We ran DFT-HSE06 on monoclinic LuO$_{2}$ (010) (C2/m) (slab thickness = 5.3 Å) and found that its theoretical band gap is 3.4 eV.

When tetragonal Fe$_{6}$Co$_{2}$N (I4/mmm) is calculated with DFT-PBEsol, the theoretical band gap is 0.0 eV.

We ran r2SCAN+D3(BJ) on a sheet of orthorhombic AgPbI$_{3}$ (Cmc2$_{1}$) (2-layer-thick film) and found that its theoretical band gap is 2.7 eV.

We ran DFT-HSE06 on tetragonal ordered Ta$_{0.5}$Nb$_{0.5}$W$_{0.5}$Mo$_{0.5}$ (110) (P4mm) (slab thickness = 11.3 Å) and found that its theoretical band gap is 0.0 eV.

When orthorhombic Ti$_{5}$Co$_{6}$Ni (001) (Immm) (slab thickness = 5.9 Å) is calculated with DFT-r2SCAN, the theoretical band gap is 0.0 eV.

We ran DFT-HSE06 on the (100) surface of HfCoSi (I4/mmm) (5.5 Å film) and found that its theoretical band gap is 0.0 eV.

We ran DFT (LDA) on tetragonal Pd$_{2}$AuGa$_{2}$ (100) (P4/mbm) (slab thickness = 10.7 Å) and found that its theoretical band gap is 0.0 eV.

We ran DFT-HSE06 on monoclinic InAu$_{2}$SnBi (010) (C2/m) (slab thickness = 8.9 Å) and found that its theoretical band gap is 0.0 eV.

When rhombohedral PtPdSi$_{4}$ (R$\bar{3}$m) is calculated with DFT-HSE06, the theoretical band gap is 0.0 eV.

When monoclinic Ca$_{2}$ScSbO$_{6}$ (010) (P2$_{1}$/c) (slab thickness = 8.5 Å) is calculated with DFT-HSE06, the theoretical band gap is 3.9 eV.

When hexagonal ordered V$_{2}$Ge$_{0.5}$Si$_{0.5}$N (11$\bar{2}$0) (P$\bar{6}$m2) (slab thickness = 4.4 Å) is calculated with PBEsol+DMFT, the theoretical band gap is 0.0 eV.

We ran HISS on the (001) surface of Gd2SCl4 (C2/c) (6.8 Å film) and found that its theoretical band gap is 4.4 eV.

When trigonal Hg$_{2}$NbF$_{6}$ (10$\bar{1}$0) (P$\bar{3}$1m) (slab thickness = 17.3 Å) is calculated with DFT-HSE06, the theoretical band gap is 0.0 eV.

When tetragonal Nb$_{8}$W (I4/mmm) is calculated with GAM, the theoretical band gap is 0.0 eV.

We ran DFT-HSE06 on tetragonal ordered SrSe$_{0.8}$Te$_{0.2}$ (I4/m) and found that its theoretical band gap is 2.9 eV.

We ran GAM on tetragonal ordered CdSe$_{0.8}$Te$_{0.2}$ (100) (I$\bar{4}$) (slab thickness = 14.6 Å) and found that its theoretical band gap is 0.7 eV. When CdSe0.8Te0.2 (alloy, P63mc) is measured, the band gap is 1.56 eV (film, optical absorption).

We ran QSGW on monoclinic ordered Sn$_{0.25}$Ge$_{0.5}$Si$_{0.25}$O$_{2}$ (P2/m) and found that its theoretical band gap is 5.4 eV.

We ran BLYP on LaYS2 (R-3m) and found that its theoretical band gap is 0.0 eV.

We ran DFT-HSE06 on a (010) film of Ba2YS3 (about 13 Å thick (on the ordered crystal's own axes), with O for the outermost S) and found that its theoretical band gap is 0.0 eV.

When a sheet of trigonal As$_{2}$Se$_{3}$ (P$\bar{3}$m1) (2-layer-thick film) is calculated with HISS, the theoretical band gap is 1.3 eV. When bulk As2Se3 (amorphous) is measured, the optical gap is 1.7 eV (optical absorption edge).

We ran DFT-PBEsol on FePtNi2 (I4/mmm) and found that its theoretical band gap is 0.0 eV.

We ran DFT-HSE06 on a (110) film of Hf3SiN (about 10 Å thick (on the ordered crystal's own axes), with Zr for the outermost Hf) and found that its theoretical band gap is 0.0 eV.

When cubic HfNH (110) (F$\bar{4}$3m) (slab thickness = 8.7 Å) is calculated with GLLB-SC, the theoretical band gap is 3.3 eV.

When hexagonal CaLaPd$_{4}$Ge$_{2}$ (P$\bar{6}$m2) is calculated with r2SCAN+SOC, the theoretical band gap is 0.0 eV.